DFT results

Formula  Space group  System  Theory  Remark  Calculated band gap [eV]  experiment
orthorhombic AlGa4InSb6  #25  -  HSE06 hybrid DFT  -  0.9  -
SrAu2GeS2Se2  P21212  -  HSE06 hybrid DFT  -  2.0  -
monoclinic C14H4S12  #4  [100] axis strained uniaxially by -2.4%  rVV10  doubtful: the cell isn't fully relaxed  1.0  -
BaSb2O6  P-31m  on the lattice of PbSb2O6  DFT-LDA  -  3.0  -
Ti3S3Se2Te  P3m1  -  HSE06+D3(BJ)  -  0.0  -
hexagonal Cd3S2Te  #186  -  DFT-LDA  -  0.0  -
monoclinic F6FeGaIn  #5  -  HISS  doubtful: the k-points may have missed a band edge, or a crossing of bands  4.9  -
monoclinic Fe7Ni3  #12  -  GAM  -  0.0  -
monoclinic AlN2Sc  #12  -  r2SCAN meta-GGA  -  1.2  -
Ni8N  Fm-3m  +1% uniaxial strain along [001]  rMS-RPBEl  -  0.0  -
orthorhombic C6H2Br2N2O  #19  pressurized to 3 GPa  HSE12s  -  2.5  -
triclinic AlAu2InSSe3  #1  -  r2SCAN meta-GGA  -  1.8  -
Be3N2  P63/mmc  +3% biaxial strain in the (0001) plane, other dimensions held  HSE06 hybrid DFT  -  4.7  Be3N2 (Ia-3): band gap = 3.8 eV (film, ellipsometry)
CdBe2HgSe4  I-42m  -  DD-RSH-CAM  -  2.2  -
Pb3Zn4Te7  Cm  -  HSE06 hybrid DFT  -  1.4  -
Rh5GaP  P4/mmm  -  HSEsol  -  0.0  -